Compound & Symmetry & Case & Method & Remark & Result & lab value \\
\hline
VSe₂ & P3̄m1 & - & PBE+D3(BJ) & not the ground state & lowest q = 0 optical phonon frequency ν_opt (minus sign if imaginary) 147.9 cm⁻¹ & - \\
1T-SnSe₂ & P3̄m1 & at p = 8 GPa & PBE+D3(BJ) & - & mean atomic volume 21.9 Å³ per atom & SnSe2 (P-3m1) at ambient pressure: volume 25.74 Å³/atom (diffraction) \\
ordered Sn₁.₅Ge₁.₅N₄ & C2 & -0.5% [100] uniaxial strain & DFT-r2SCAN & - & conduction-band effective mass 0.15 m0 & - \\
alpha-Si₃N₄ & - & -1.5% [0001] uniaxial strain & PET-MAD-S 1.6 (machine-learned potential) & - & strain energy 2.966 meV per atom; uniaxial stress σ (positive in tension) -6.072 GPa & - \\
Fe2Se3O9 & P63/m & +1.5% uniaxial strain along [0001] & LDA+U & not the ground state & magnetic moment per atom 0.71 μ_B/atom & - \\
HfZr₂NbO₈ & I4̄ & -3% [001] uniaxial strain & DFT-PBE & doubtful & DOS within ~0.4 eV of EF 0.326 states/eV per atom & - \\
InI₃ & - & two-dimensional crystal & PET-OMAD-S (machine-learned potential) & - & lowest q = 0 optical phonon frequency ν_opt (minus sign if imaginary) 35.16 cm⁻¹ & - \\
BaTiO₃ & Pm3̄m & in the unit cell of PbTiO₃ & MACE-MPA-0 (machine-learned potential) & - & GH 121.0 GPa; Young's modulus E in the Hill approximation 304.0 GPa; elastic stiffness constant C11 347.5 GPa; elastic stiffness constant C12 137.8 GPa; elastic stiffness constant C44 133.1 GPa; Poisson's ratio (Voigt–Reuss–Hill average) 0.256 & unstrained BaTiO3 (cubic, Pm-3m): Young's modulus 120 GPa (ceramic, above Tc), C11 214 GPa, C12 140 GPa, C44 108 GPa (single crystal, paraelectric phase); unstrained BaTiO3 (tetragonal, P4mm): shear modulus 67 GPa (polycrystal, 293 K, isotropic average from single-crystal data), Poisson's ratio 0.332 (polycrystal, 293 K, isotropic average from single-crystal data) \\
HfZrNi₂Sn₂ & R3m & uniaxial strain ∥ [0001]: +2%, transverse dimensions constant & PET-MAD-S 1.6+D3(BJ) (machine-learned potential) & - & strain energy 4.707 meV per atom; uniaxial stress σ (positive in tension) 3.982 GPa & - \\
MoSeTe & P-6m2 & P-6m2 order with 0% unlike pairs & rev-vdW-DF2 & - & unit-cell parameter a 3.416 Å; cell length c 13.54 Å; mass density 7.345 g/cm3; mean nearest-neighbour distance 2.638 Å & - \\
MgCdPI & P3m1 & - & PBEsol+D3(BJ) & - & conduction-band effective mass 0.09 m0 & - \\
NaAsTe₂ & P4/mbm & - & PET-MAD-S 1.6 (machine-learned potential) & - & elastic stiffness constant C11 20.13 GPa; elastic stiffness constant C12 15.15 GPa; elastic stiffness constant C13 9.69 GPa; elastic stiffness constant C33 56.48 GPa; elastic stiffness constant C44 -9.85 GPa & - \\